Computed values

Calculations on InGaAl3P5 (space group Imm2) (-1% biaxial strain in the (001) plane) with HSE06 yield a calculated direct gap E_g,dir of 2.327 eV.

Experimentally, LiMgN (alloy, Fm-3m) has a band gap of 3.2 eV (photoacoustic spectroscopy). With HSE06, we obtain for α-lithium magnesium nitride (space group No. 216) a calculated direct gap E_g,dir of 3.683 eV.

Calculations on Cd3MgTe4 (space group No. 25) with rev-vdW-DF2 yield a calculated direct gap E_g,dir of 0.936 eV.

Calculations on BaP3 (space group No. 12) with r²SCAN50 yield a calculated direct gap E_g,dir of 3.393 eV.

Calculations on TiSi3C4 (space group No. 156) with mBEEF yield a calculated direct gap E_g,dir of 1.702 eV.

With M06-SX, we obtain for CsSbTe2 (space group No. 166) a calculated direct gap E_g,dir of 1.826 eV.

With r²SCAN, we obtain for Li3VS3Se (space group R3m) a calculated direct gap E_g,dir of 2.292 eV.

As measured, SnSe2 (P-3m1) has a smallest direct gap of 1.62 eV (CdI2 type, single crystal, 300 K, forbidden direct transitions, optical absorption edge). Calculations on CdI2-type tin diselenide with HSE12s yield a calculated direct gap E_g,dir of 1.852 eV.

Calculations on ZrCaGeO5 (space group No. 15) (-1.6% biaxial strain parallel to (001)) with PBEsol yield a calculated direct gap E_g,dir of 3.893 eV.

Experimentally, unstrained GaN (2H, P63mc) has a band gap of 3.5 eV (2 K, gap at Gamma). Calculations on wurtzite gallium nitride (space group No. 186) (+1% biaxial strain parallel to (11-20)) with WC yield a calculated direct gap E_g,dir of 1.700 eV.

With evGW0@r²SCAN, we obtain for anti-Ruddlesden-Popper Ca4Sb2O (space group No. 139) (lattice fixed to that of Ca4Bi2O) a calculated direct gap E_g,dir of 2.574 eV.

As measured, Ta2O5 (Amm2) at ambient pressure has a band gap of 4.0 eV (powder, diffuse reflectance). Calculations on Ta2O5 (tantalum pentoxide) (space group No. 65) (at 1.5 GPa) with vdW-DF2 yield a calculated direct gap E_g,dir of 2.719 eV.

Calculations on Y2O2Te (yttrium oxytelluride) (space group No. 139) (-0.8% [100] uniaxial strain) with SCAN0 yield a calculated direct gap E_g,dir of 4.043 eV.

Experimentally, Se (P3221) has a smallest direct gap of 1.95 eV (at an unstated temperature). With HSE06+D3, we obtain for rhombohedral selenium (space group No. 148) a calculated direct gap E_g,dir of 2.638 eV.

With r²SCAN, we obtain for Al3As2Sb (space group No. 119) (+0.75% biaxial strain parallel to (110)) a calculated direct gap E_g,dir of 1.542 eV.

With DD-r²SCANH, we obtain for GaAlN2 (space group I-42d) a calculated direct gap E_g,dir of 4.842 eV.

Calculations on In2Al3As4Bi (space group No. 160) with HSE06 yield a calculated direct gap E_g,dir of 0.365 eV.

Calculations on H5NBr2 (space group No. 44) (lattice fixed to that of H5NCl2) with r²SCAN+D3(BJ) yield a calculated direct gap E_g,dir of 5.384 eV.

With PBE0, we obtain for Bi2MgSrRb2 (space group No. 115) a calculated direct gap E_g,dir of 1.617 eV, an arithmetic mean of the Voigt and Reuss shear moduli of 9.66 GPa, a VRH-averaged elastic modulus E of 24.50 GPa, an elastic tensor component C11 of 34.60 GPa, an elastic tensor component C12 of 9.83 GPa and an elastic tensor component C13 of 10.61 GPa.

With r²SCAN, we obtain for Ca4S3Se (space group No. 221) a calculated direct gap E_g,dir of 2.721 eV.

Calculations on PdCs2Se2 (space group No. 71) with HSE06 yield a calculated direct gap E_g,dir of 2.370 eV.

With PBEsol, we obtain for HgCdCaF6 (space group No. 44) a calculated direct gap E_g,dir of 2.498 eV.

Calculations on Al4AsSb3 (space group No. 25) with HSE06 yield a calculated direct gap E_g,dir of 1.464 eV.

With HSE06, we obtain for AlIn4As4Sb (space group No. 160) (under +0.75% shear between [1-100] and [11-20]) a calculated direct gap E_g,dir of 0.495 eV, a strain energy E_s of 0.170 meV per atom and a σ_shear of 0.254 GPa.